Simulation summary

DFT (PBEsol) predicts that Ga2Se2S [I41md] has an elastic stiffness c33 of 44.37 GPa, an elastic stiffness c44 of 17.51 GPa, an ω_max(Γ) of the simulation cell of 385.0 cm-1, a median optical excitation energy of 5.249 eV, a polycrystalline Poisson's ratio ν (Hill average) of 0.330 and a polycrystalline longitudinal sound velocity of 3.198 km/s.
DFT (PBEsol) predicts that CoIn2 [I4/mcm] has an elastic stiffness c33 of 75.94 GPa, an elastic stiffness c44 of 44.12 GPa, an ω_max(Γ) of the simulation cell of 238.8 cm-1, a polycrystalline Poisson's ratio ν (Hill average) of 0.159, a polycrystalline longitudinal sound velocity of 3.632 km/s and a polycrystalline shear wave velocity of 2.314 km/s.
DFT (PBEsol) gives AlB2-type tantalum diboride an elastic stiffness c33 of 488.0 GPa, an elastic stiffness c44 of 231.7 GPa, a polycrystalline Poisson's ratio ν (Hill average) of 0.224, a polycrystalline longitudinal sound velocity of 6.988 km/s, a polycrystalline shear wave velocity of 4.166 km/s and a θ_D from the mean sound velocity of 659.4 K. As measured, it has a Debye temperature of 452 K (calorimetric, low-temperature heat capacity).
HSE06 hybrid DFT predicts that AlB2-type zirconium boride has an elastic stiffness c33 of 468.9 GPa, an elastic stiffness c44 of 271.2 GPa, a polycrystalline Poisson's ratio ν (Hill average) of 0.126, a polycrystalline longitudinal sound velocity of 9.780 km/s, a polycrystalline shear wave velocity of 6.400 km/s and a θ_D from the mean sound velocity of 964.2 K. In experiments on it, the C33 is 436 GPa (hexagonal), the C44 is 247.5 GPa (single crystal, 300 K), the Poisson's ratio is 0.15 (hexagonal) and the Debye temperature is 585 K (calorimetric, low temperature, acoustic modes only convention, low-temperature heat capacity).
DFT (PBEsol) gives La2NiCuAs2 [P-6m2] an elastic stiffness c33 of 138.2 GPa, an elastic stiffness c44 of 50.34 GPa, an ω_max(Γ) of the simulation cell of 242.0 cm-1, a polycrystalline Poisson's ratio ν (Hill average) of 0.288, a polycrystalline longitudinal sound velocity of 4.722 km/s and a polycrystalline shear wave velocity of 2.575 km/s.
rVV10 gives TaNbS4 [P-3m1] (1/1 superlattice) an elastic stiffness c33 of 53.82 GPa, an elastic stiffness c44 of 14.38 GPa and a polycrystalline Poisson's ratio ν (Hill average) of 0.236.
DFT-LDA predicts that Ca2SnPbAsP [P4mm] (1/1 superlattice) has an elastic stiffness c33 of 99.84 GPa, an elastic stiffness c44 of 23.00 GPa, a polycrystalline Poisson's ratio ν (Hill average) of 0.256, a polycrystalline longitudinal sound velocity of 3.983 km/s, a polycrystalline shear wave velocity of 2.280 km/s and a θ_D from the mean sound velocity of 256.4 K.
DFT (PBEsol) gives Sc4Hf2TlIn [P4/mmm] (1/1 superlattice) an elastic stiffness c33 of 98.70 GPa, an elastic stiffness c44 of 77.32 GPa, a polycrystalline Poisson's ratio ν (Hill average) of 0.261, a polycrystalline longitudinal sound velocity of 4.185 km/s, a polycrystalline shear wave velocity of 2.380 km/s and a θ_D from the mean sound velocity of 280.6 K.
DFT (PBEsol) predicts that HfBi2 [P4/nmm] has an elastic stiffness c33 of 155.6 GPa, an elastic stiffness c44 of 28.06 GPa, a polycrystalline Poisson's ratio ν (Hill average) of 0.316, a polycrystalline longitudinal sound velocity of 3.176 km/s, a polycrystalline shear wave velocity of 1.648 km/s and a θ_D from the mean sound velocity of 184.6 K.
DFT (PBEsol) predicts that Ir2CoNi [I-4m2] has an elastic stiffness c33 of 535.5 GPa, an elastic stiffness c44 of 220.1 GPa, a polycrystalline Poisson's ratio ν (Hill average) of 0.274, a polycrystalline longitudinal sound velocity of 5.707 km/s, a polycrystalline shear wave velocity of 3.186 km/s and a θ_D from the mean sound velocity of 459.2 K.
WC gives wurtzite magnesium monosulfide [P63mc] an elastic stiffness c33 of 68.92 GPa, an elastic stiffness c44 of 17.74 GPa, a polycrystalline Poisson's ratio ν (Hill average) of 0.363, a polycrystalline longitudinal sound velocity of 6.200 km/s, a polycrystalline shear wave velocity of 2.876 km/s and a θ_D from the mean sound velocity of 338.3 K.
DFT (PBEsol) gives HfRuSi [P-6m2] an elastic stiffness c33 of 290.6 GPa, an elastic stiffness c44 of 62.74 GPa, an ω_max(Γ) of the simulation cell of 360.9 cm-1, a polycrystalline Poisson's ratio ν (Hill average) of 0.350, a polycrystalline longitudinal sound velocity of 5.156 km/s and a polycrystalline shear wave velocity of 2.480 km/s.
DFT (PBEsol) predicts that CoNiIr4Si4 [P-3m1] (1/1 superlattice) has an elastic stiffness c33 of 427.7 GPa, an elastic stiffness c44 of 106.2 GPa, a polycrystalline Poisson's ratio ν (Hill average) of 0.313, a polycrystalline longitudinal sound velocity of 5.470 km/s, a polycrystalline shear wave velocity of 2.856 km/s and a θ_D from the mean sound velocity of 402.6 K.
DFT (PBEsol) predicts that NaRhSe2 [R-3m] has an elastic stiffness c33 of 61.55 GPa, an elastic stiffness c44 of 22.27 GPa, a polycrystalline Poisson's ratio ν (Hill average) of 0.292, a polycrystalline longitudinal sound velocity of 4.019 km/s, a polycrystalline shear wave velocity of 2.180 km/s and a θ_D from the mean sound velocity of 266.4 K.
r²SCAN+D3(BJ) gives 3R-niobium(IV) selenide an elastic stiffness c33 of 49.15 GPa, an elastic stiffness c44 of 11.68 GPa and a polycrystalline Poisson's ratio ν (Hill average) of 0.256.
r2SCAN meta-GGA gives MoSi2-type Au2Al [I4/mmm] an elastic stiffness c33 of 211.1 GPa, an elastic stiffness c44 of 45.98 GPa, a polycrystalline Poisson's ratio ν (Hill average) of 0.406, a polycrystalline longitudinal sound velocity of 3.639 km/s, a polycrystalline shear wave velocity of 1.450 km/s and a θ_D from the mean sound velocity of 192.6 K.